DFT results

We ran GGA-PBEsol on Al₃AsGa₂N₄ [R3m, #160] and found that its DOS within ~0.2 eV of EF is 0.140 states/eV per atom.

When AlN₂Sc [R-3m, #166] (-1% (0001) biaxial strain) is calculated with GGA-PBE, the hole effective mass (harmonic mean over directions) is 0.457 m_0, the strain energy is 3.380 meV per atom and the mean in-plane stress (negative in compression) is -5.528 GPa.

We ran rev-vdW-DF2 on O₂Sc₂Se [I4/mmm, #139] (at 15 GPa) and found that its effective mass of electrons is 3.97 m_0.

When a nanosheet of Ga₃SeTe₂ is calculated with DFT-LDA, the theoretical bandgap energy is 1.5 eV.

When MgZn6O7 [Cm] is calculated with rigid-ion Morse (force field) (remark: without LO-TO splitting), the highest-frequency Γ mode without LO–TO splitting is 673 cm-1.

When hexagonal close-packed osmium (at 7.5 GPa) is calculated with GGA-PBEsol, the DOS within ~0.2 eV of EF is 0.576 states/eV per atom, the average electron speed at the Fermi level is 8.144 10⁵ m/s and the melting point is 3587 K. In experiments on Os (hcp, P63/mmc) at ambient pressure, the melting point is 3327 K.

When AlCuMnZn [P4mm, #99] (at 8 GPa) is calculated with WC, the net spin moment is 0.6 Bohr magnetons per atom.

We ran r²SCAN on Pt [Fm-3m] and found that its DOS within ~0.2 eV of EF is 1.747 states/eV per atom, its average electron speed at the Fermi level is 4.293 10⁵ m/s, its Hill-averaged shear modulus GH is 54.93 GPa, its Young's modulus (Voigt–Reuss–Hill average) is 154.5 GPa, its elastic stiffness c11 is 334.4 GPa and its elastic stiffness c12 is 244.4 GPa. In experiments on it, the shear modulus is 60.9 GPa (fcc), the Young's modulus is 170 GPa (fcc, 293 K), the C11 is 348.7 GPa (single crystal, 300 K, inelastic X-ray scattering) and the C12 is 250.7 GPa (fcc, 298 K).

We ran rev-vdW-DF2 on AlAsGaN [P3m1, #156] and found that its mean atomic volume is 17 Å³/atom.

When O₆Pb₂TaZr [P4/mmm, #123] is calculated with SevenNet-0 (machine-learned potential), the ΔEf is -2.3 eV/atom.

When CNTaZr [P3m1, #156] is calculated with GGA-PBE, the mean atomic volume is 12 Å³/atom.

When tungsten mononitride [P6₃mc, #186] is calculated with r²SCAN, the mean atomic volume is 12 Å³/atom. Measurements on WN (P-6m2) find a volume of 10.23 Å³/atom (diffraction).

When GeO₃S [P2₁/m, #11] is calculated with GGA-PBEsol (remark: doubtful), the mean atomic volume is 15 Å³/atom.

When hafnium oxide [P4₂/nmc, #137] is calculated with GGA-PBE, the ε∞ (isotropic average) is 5.024 and the polarization-averaged long-wavelength refractive index is 2.241. Measurements on HfO2 (phase not stated) find an electronic permittivity of 4 (from refractive index squared) and a refractive index of 2.122 (at 589 nm).

When Co8GeSi7 [R3] is calculated with DFT-LDA (remark: doubtful: it includes the strain energy of another functional's geometry), the ΔEf is -0.7 eV/atom.

When GdGeNi₂ [P6₃/mmc, #194] is calculated with PBE+U, the ΔEf is -0.5 eV/atom.

We ran DFT-LDA on PbGe2C [P3m1] and found that its DOS within ~0.2 eV of EF is 0.466 states/eV per atom and its average electron speed at the Fermi level is 7.067 10⁵ m/s.

When AlInO₃ [R-3c, #167] is calculated with RPBE (remark: doubtful: it includes the strain energy of another functional's geometry), the ΔEf is -2.0 eV/atom.

When a nanosheet of Br₃ClCr₂I₂ (biaxially strained in plane by +0.5%) is calculated with GGA-PBE (remark: doubtful), the electron affinity is 4.9 eV.

We ran DFT-LDA on CdSSeSn [Pmm2, #25] and found that its theoretical bandgap energy is 0.0 eV.

When Al₂SnZr [Pmm2, #25] (under uniaxial strain of -2% in the [100] direction) is calculated with PET-OMat-S (machine-learned potential), the mean atomic volume is 20 Å³/atom.

We ran GGA-PBEsol on Mo₃N₂ [R3m, #160] and found that its DOS within ~0.2 eV of EF is 0.514 states/eV per atom.

When LuScAl2O6 [P4/mmm] (at 2.5 GPa) is calculated with GGA-PBE, the unit-cell parameter a is 5.156 Å, the c-axis length is 3.647 Å, the volumetric mass density is 6.334 g/cc, the average nearest-neighbor distance is 1.974 Å and the ⟨d⟩ from the Sc site to its 12 NNs is 2.577 Å.

When Au₃SiSn₃ [Cm, #8] is calculated with GGA-PBEsol, the DOS within ~0.2 eV of EF is 0.349 states/eV per atom.